Computed values

1. CrMoO4 (#65): DFT (PBE) (remark: not the ground state) volume 10.6 Å³ per atom
2. Sr2CuO3 (distrontium copper trioxide) (#71), (001) surface plane, 12.7 Å slab: PBE+D3 work function 2.05 eV
3. (11-20) CuCo surface (#187), 4.9 Å slab: DFT (PBEsol) mean distance to the nearest neighbour 2.351 Å, distance between the film's outermost nuclei 3.645 Å, shortest distance between two atoms 2.302 Å
4. Zn5Hg3Se8 (#6): PBE+D3(BJ) (remark: doubtful: it includes the strain energy of another functional's geometry) formation energy -0.45 eV per atom
5. (010) Pt3Co2Fe surface (#12), 5.7 Å slab: PET-OMat-S (machine-learned potential) surface energy 2.21 J/m²
6. In3La (#221), In_La[0] defect, supercell of 32 atoms, under lanthanum-rich conditions: SevenNet-0 (machine-learned potential) formation energy 2.60 eV
7. anatase-type ZrO2 (I41/amd): DFT (PBE) computed smallest direct gap 4.120 eV [measured: ZrO2 (monoclinic, P21/c): smallest direct gap = 5.3 eV (electron energy loss spectroscopy)]
8. Mn3CdLi2O8 (#166), V_Mn[0] defect, 28-atom supercell: DFT (PBE) largest spin moment on one atom 2.471 μB
9. ReMoO6 (P4mm), Nb substituting for Mo, 1 in 4: RPBE density of states within about 0.4 eV of the Fermi level 0.155 states/eV per atom
10. W2MoN3 (#155), V_W[0] defect, 24-atom supercell, elemental reference states: revTPSS (remark: doubtful: it includes the strain energy of another functional's geometry) formation energy -1.66 eV
11. (11-20) KRbCl2 surface (#166), 11.3 Å slab: PBE0@PBE ionization potential 7.14 eV
12. HfGeO4 (hafnium germanate) (#65), N_O defect (next to 1 Ge and 2 Hf), 12.5% N-doped: DFT (PBE) net spin moment of the cell 1 μB, largest spin moment on one atom 0.549 μB